HSE06 hybrid DFT predicts that Zn2STe (P3m1) (+1.12% shear strain between [1-100] and [11-20]) has a calculated electronic band gap of 1.28 eV. As measured, unstrained ZnS0.5Te0.5 (alloy) has a band gap of 2.36 eV.
DFT (PBEsol) gives PbTiCSn (P3m1) (at 8 GPa) a calculated electronic band gap of 0.00 eV.
DFT (PBEsol) gives AlGa3In2P6 (No. 8) (biaxially strained by +0.8% in the (100) plane) a calculated electronic band gap of 1.09 eV.
DFT (PBEsol) predicts that AlBP2 (P3m1) (+1% biaxial strain in the (0001) plane) has a calculated electronic band gap of 0.39 eV.
DFT-LDA gives In2NP (No. 123) a calculated electronic band gap of 0.00 eV.
mBJ gives ordered MgSe0.25Te0.75 (No. 8) (biaxially strained by +1.5% in the (001) plane) a calculated electronic band gap of 2.98 eV.
DFT (PBEsol) predicts that AuGaTe2 (No. 65) (P4/mmm-ordered, unlike-pair fraction 67%) has a calculated electronic band gap of 0.00 eV.
HSE06@PBE gives PbHg3Zn2S6 (P3m1) (remark: doubtful: the step to a band edge, which was taken from another method's bands, may not hold here) a calculated electronic band gap of 1.05 eV.
HSE06 hybrid DFT predicts that InS2Ta (No. 194) has a calculated electronic band gap of 0.00 eV.
WC predicts that BiCl3 (P63/m) has a calculated electronic band gap of 2.93 eV.
revTPSS gives NbO6ScSr2 (No. 123) a calculated electronic band gap of 0.84 eV.
DFT-LDA gives AlInO3 (No. 161) (+1% biaxial (11-20) strain at constant perpendicular cell length) a calculated electronic band gap of 2.30 eV.
PBE0 gives CdZnSSe (P3m1) (at 2 GPa) a calculated electronic band gap of 2.45 eV. Experiment gives Cd0.5Zn0.5S0.5Se0.5 (wurtzite, P63mc) a band gap of 2.45 eV (film, 300 K, optical transmission).
GW (G₀W₀@LDA) predicts that rhombohedral rubidium germanium iodide (No. 160) has a calculated electronic band gap of 1.52 eV.
HSEsol gives a two-dimensional crystal of Cu2S2Se2W (remark: doubtful: the step to a band edge, which was taken from another method's bands, may not hold here) a calculated electronic band gap of 2.21 eV.
HSE06 hybrid DFT predicts that hexagonal cesium magnesium chloride (-4.5% biaxial (0001) strain at constant perpendicular cell length) has a calculated electronic band gap of 6.78 eV. As measured, unstrained CsMgCl3 (P63/mmc) has a band gap of 8.5 eV.
WC gives a two-dimensional crystal of TlI (thallium(I) iodide) (+2% equibiaxial in-plane strain) a calculated electronic band gap of 2.76 eV.
TPSS gives Hf2InC MAX phase (P63/mmc) a calculated electronic band gap of 0.00 eV. Experiment gives it a band gap of 0 eV (211 MAX phase, a metal, no gap).
DFT (PBEsol) predicts that BFeNi (No. 46) (uniaxial strain ∥ [010]: -1.2%) has a calculated electronic band gap of 0.00 eV.
PBE+D3(BJ) predicts that Bi3S3SbTe3 (No. 160) (uniaxial strain ∥ [1-100]: +2%) has a calculated electronic band gap of 0.44 eV.
PW91 gives hexagonal Mg2Ni (P6222) (-3% uniaxial strain along [0001]) a calculated electronic band gap of 0.00 eV.
PW91 predicts that SeSn3Te2 (No. 164) (-2.25% biaxial (0001) strain at constant perpendicular cell length) has a calculated electronic band gap of 0.00 eV.
DFT (PBEsol) gives Ga5As3Sb2 (R3m) (+2.4% biaxial strain in the (11-20) plane) a calculated electronic band gap of 0.00 eV. When GaAs0.6Sb0.4 (alloy, F-43m) is measured, the band gap is 0.95 eV (298 K, E0 transition; flash-evaporated films and bulk samples, optical measurement).
GW (G₀W₀@PBEsol) gives ordered Ga0.75Al0.25P (No. 156) (uniaxial strain ∥ [0001]: +2%) a calculated electronic band gap of 1.99 eV.